willemite-II Si3N4, neutral N self-interstitial, nitrogen-rich, 56 atoms/cell; DFT-r2SCAN (remark: doubtful: it includes the strain energy of another functional's geometry); formation energy 4.95 eV
CuPt-ordered In2AsSb (R3m), (11-20)-oriented surface, 8.9 Å thick film; DFT-PBE; ionization energy 4.71 eV
zinc-blende FeN (F-43m), (110) surface, 8.9 Å film; DFT-PBEsol (remark: doubtful); surface energy 1.67 J/m2
InBP2 (R3m); PET-OMat-S (machine-learned potential); shear modulus (Hill average) 44.10 GPa; Young's modulus (Hill average) 111.8 GPa; elastic constant C11 115.4 GPa; elastic constant C12 38.05 GPa; elastic constant C13 61.10 GPa; elastic constant C33 217.8 GPa
Cs2O (R-3m); DFT (LDA) (remark: doubtful: it relaxed to a cell whose proportions differ from the given one's by over 8%); computed smallest direct gap 2.039 eV; vs measured: smallest direct gap = 2.2 eV (powder, 4.2 K, optical absorption)
LaSn4 (Cmcm); MACE-MPA-0 (machine-learned potential); formation energy -0.45 eV/atom
MgCdCl4, two-dimensional (2D) nanosheet; DFT-HSE06; electron affinity 3.29 eV
orthorhombic CaH2, (010)-oriented surface, 3.5 Å thick film; DFT-r2SCAN; surface energy 0.61 J/m2
MgHgS2 (R3m), (11-20) surface, 8.3 Å film; DFT-PBE; electron affinity 4.41 eV
Sn2Cr, (0001)-oriented slab, t ≈ 7 Å, outermost Cr atoms replaced with W; DFT-PBE; work function 4.28 eV
Ga3As2Sb (P3m1); DFT-r2SCAN; lattice constant a 4.120 Å; lattice constant c 20.21 Å
WMoTe4 (C2/m), sheet, 2 layers; DFT-PBEsol; electron affinity 3.76 eV
SiGe (R3m); DFT-PBE; volume 22.1 Å³/atom
VGaC2 (P63mc), (11-20)-oriented surface, 8.2 Å thick film; WC; electron affinity 3.92 eV
VHf3Se8, two-dimensional (2D) nanosheet; optB88-vdW (remark: doubtful); density of states within about 0.4 eV of the Fermi level 0.420 states/eV per atom
NiPtTe2 (R3m); DFT-PBEsol; volume 20.9 Å³/atom